First-principles data

Calculations on Zr3S2Se4 (space group P-3m1, No. 164) with rVV10+SOC (remark: without LO-TO splitting) yield a top zone-centre optical mode of 306 cm-1.
Calculations on Sc3AlN4 (space group Pm-3m, No. 221) (at 8 GPa) with PBEsol (remark: without LO-TO splitting) yield a top zone-centre optical mode of 583 cm-1.
Calculations on FeCo2Mg4 (space group I4/mmm, No. 139) (on the lattice of FeCo2Al4) with r2SCAN (remark: doubtful; without LO-TO splitting) yield a top zone-centre optical mode of 471 cm-1.
With PBEsol, we obtain for YSc2In2N5 (space group Cm) (+4.5% biaxial strain in the (001) plane, other dimensions held) (remark: without LO-TO splitting) a top zone-centre optical mode of 548 cm-1.
Calculations on Nb3C2 (space group P4/mbm) (on the lattice of Nb3B2) with MACE-MPA-0 (machine-learned potential) (remark: without LO-TO splitting) yield a top zone-centre optical mode of 531 cm-1.
Calculations on SrAuCuGe2 (space group I-4m2) (+1.5% biaxial strain in the (001) plane) with HSE12 (remark: without LO-TO splitting) yield a top zone-centre optical mode of 226 cm-1.
With r2SCAN+D3(BJ), we obtain for YSeI (space group Pmmn, No. 59) (remark: without LO-TO splitting) a top zone-centre optical mode of 202 cm-1.
Calculations on Cu2Ge (space group Fm-3m, No. 225) with WC (remark: without LO-TO splitting) yield a top zone-centre optical mode of 216 cm-1.
With r2SCAN, we obtain for HfIrSb (space group F-43m, No. 216) (on the lattice of TiIrSb) (remark: without LO-TO splitting) a top zone-centre optical mode of 204 cm-1.
With r2SCAN, we obtain for YSbO4 (space group I41/amd, No. 141) (remark: without LO-TO splitting) a top zone-centre optical mode of 823 cm-1.
Calculations on CaFe2Al3 (space group P4/mmm, No. 123) (+1.12% shear strain between [110] and [001]) with PBEsol (remark: doubtful: it relaxed to a cell whose proportions differ from the given one's by over 8%; without LO-TO splitting) yield a top zone-centre optical mode of 337 cm-1.
With PET-OMAD-S (machine-learned potential), we obtain for CaBePH (space group P3m1, No. 156) (remark: without LO-TO splitting) a top zone-centre optical mode of 1372 cm-1.
Calculations on Rh3P3I5Cl (space group P31m, No. 157) with vdW-DF2 (remark: without LO-TO splitting) yield a top zone-centre optical mode of 376 cm-1.
With PBEsol, we obtain for Hf2Si3C5 (space group I-4m2, No. 119) (remark: without LO-TO splitting) a top zone-centre optical mode of 798 cm-1.
Calculations on NaIn3P2Se2 (space group P-4m2, No. 115) with PBEsol (remark: without LO-TO splitting) yield a top zone-centre optical mode of 322 cm-1.
With PBEsol, we obtain for Cu2SiO4 (space group I-42d, No. 122) (+1.6% biaxial strain in the (001) plane) (remark: doubtful; without LO-TO splitting) a top zone-centre optical mode of 849 cm-1.
Calculations on CuSnSb (space group P3m1, No. 156) with SevenNet-l3i5 (machine-learned potential) (remark: doubtful: it relaxed to a cell whose proportions differ from the given one's by over 8%; without LO-TO splitting) yield a top zone-centre optical mode of 153 cm-1.
With PBEsol, we obtain for rocksalt CaO (space group Fm-3m, No. 225) (+1.8% shear strain between [110] and [001]) (remark: without LO-TO splitting) a top zone-centre optical mode of 274 cm-1. In experiments on unstrained CaO (Fm-3m), the highest zone-centre phonon is 295 cm⁻¹ (infrared dielectric response).
Calculations on K2SnZn2Te4 (space group C2/m, No. 12) with r2SCAN (remark: without LO-TO splitting) yield a top zone-centre optical mode of 196 cm-1.
Calculations on CoSiO3 (space group Pmma) with r2SCAN+rVV10 (remark: without LO-TO splitting) yield a top zone-centre optical mode of 1113 cm-1.
With MACE-MPA-0 (machine-learned potential), we obtain for K2ScO6Cl (space group Fm-3m, No. 225) (remark: without LO-TO splitting) a top zone-centre optical mode of 555 cm-1.
Calculations on WReS3Se (space group P3m1, No. 156) with r2SCAN+D3(BJ) (remark: without LO-TO splitting) yield a top zone-centre optical mode of 436 cm-1.
With PBEsol, we obtain for CsCl-type RhIn (space group Pm-3m, No. 221) (-3% biaxial strain in the (001) plane) (remark: without LO-TO splitting) a top zone-centre optical mode of 190 cm-1.
With PBEsol, we obtain for Pb4SSe2Te (space group R3m, No. 160) (at 6 GPa) (remark: without LO-TO splitting) a top zone-centre optical mode of 220 cm-1.
With HISS, we obtain for ScGe2 (space group Cmcm) (remark: without LO-TO splitting) a top zone-centre optical mode of 286 cm-1.
With PET-OMAD-S (machine-learned potential), we obtain for NbVW2 (space group F-43m, No. 216) (remark: without LO-TO splitting) a top zone-centre optical mode of 266 cm-1.
Calculations on Pb2Sn2HgSe5 (space group Cm, No. 8) (on the lattice of Pb2Sn2HgS5) with PET-MAD-S 1.6 (machine-learned potential) (remark: without LO-TO splitting) yield a top zone-centre optical mode of 227 cm-1.
Calculations on Al3N2Sb (space group P3m1) with PBEsol (remark: without LO-TO splitting) yield a top zone-centre optical mode of 775 cm-1.
Calculations on In2Ga2As3Sb (space group P3m1, No. 156) (-0.8% uniaxial strain along [1-100]) with r2SCAN (remark: without LO-TO splitting) yield a top zone-centre optical mode of 251 cm-1.
With PBEsol, we obtain for PtNi2Co3 (space group P4/mmm, No. 123) (remark: without LO-TO splitting) a top zone-centre optical mode of 272 cm-1.
Calculations on PdAuIn (space group Imma, No. 74) with PET-OMat-S (machine-learned potential) (remark: without LO-TO splitting) yield a top zone-centre optical mode of 203 cm-1.
With PBEsol, we obtain for Sc4SnO8 (space group C2/m, No. 12) (on the lattice of Ga4SnO8) (remark: without LO-TO splitting) a top zone-centre optical mode of 746 cm-1.